We ran PET-MAD-S 1.6 (machine-learned potential) on BeMgSe2 [P3m1] and found that its formation enthalpy is -1.1 eV/atom.

We ran r2SCAN+SOC on C3Si2W [P3m1] and found that its formation enthalpy is 0.1 eV/atom.

We ran DFT-PBEsol on NaNbO2 [P6_3/mmc] and found that its formation enthalpy is -2.4 eV/atom.

We ran DFT (LDA) on CaRh2Si2 [I4/mmm] and found that its formation enthalpy is -1.0 eV/atom.

We ran DFT-PBE on AuSn3 [Pm-3m] and found that its formation enthalpy is 0.0 eV/atom.

We ran DFT-PBEsol on CaWO4 [I41/a] and found that its formation enthalpy is -2.7 eV/atom. When CaWO4 (I41/a) is measured, the formation enthalpy is -387 kcal/mol (298 K).

We ran DFT-PBEsol on Cu2O3Zn [P-3m1] and found that its formation enthalpy is -0.8 eV/atom.

When tin(II) sulfide [P4_2/mmc] is calculated with DFT-r2SCAN, the formation enthalpy is -0.1 eV/atom. In the lab, SnS (Pnma) shows a formation enthalpy of -24 kcal/mol (298 K).

When LiNa2 [I4/mcm] is calculated with SevenNet-0 (machine-learned potential), the formation enthalpy is 0.1 eV/atom.

We ran DFT-r2SCAN on La2STe2 [P-3m1] and found that its formation enthalpy is -1.9 eV/atom.

We ran DFT-r2SCAN on ordered Hf0.25Zr0.5Ti0.25N [P4/mmm] and found that its formation enthalpy is -1.9 eV/atom.

When NaP3 [R-3m] is calculated with DFT-PBEsol, the formation enthalpy is 0.3 eV/atom.

We ran DFT-PBEsol on CNb2P [P6_3/mmc] and found that its formation enthalpy is -0.9 eV/atom.

We ran rev-vdW-DF2 on AgAlCu2 [P-6m2] and found that its formation enthalpy is 0.2 eV/atom.

When antifluorite potassium chloroplatinate [Fm-3m] is calculated with WC, the formation enthalpy is -1.4 eV/atom. Measurements on K2PtCl6 (Fm-3m) find a formation enthalpy of -299.6 kcal/mol.

We ran PBE+D3(BJ) on InSn3 [I4/mmm] and found that its formation enthalpy is 0.0 eV/atom.

When Au2Sc [I4/mmm] is calculated with DFT-PBEsol, the formation enthalpy is -0.9 eV/atom. Measurements on it find a formation enthalpy of -250.2 kJ/mol (high-temperature direct synthesis calorimetry).

We ran DFT-r2SCAN on AuKTe [P6_3/mmc] and found that its formation enthalpy is -0.8 eV/atom.

When Cs2GeCl6 [Fm-3m] is calculated with DFT-PBE, the formation enthalpy is -1.5 eV/atom. As measured, it has a formation enthalpy of -1451 kJ/mol (single crystal, 298 K).

We ran PET-OMat-S (machine-learned potential) on Al2As2InP [P3m1] and found that its formation enthalpy is -0.4 eV/atom.

We ran DFT (LDA) on LiCaF3 [Pm-3m] and found that its formation enthalpy is -3.6 eV/atom.

We ran DFT (LDA) on C3Ta2Zr [I4/mmm] and found that its formation enthalpy is -0.8 eV/atom.

When beta-cristobalite silicon dioxide [I-42d] is calculated with RPBE, the formation enthalpy is -2.6 eV/atom. In the lab, SiO2 (alpha, P3121) shows a formation enthalpy of -910.94 kJ/mol (298 K).

We ran rSCAN on Ag3Rh [Pm-3m] (remark: doubtful: it includes the strain energy of another functional's geometry) and found that its formation enthalpy is 0.2 eV/atom.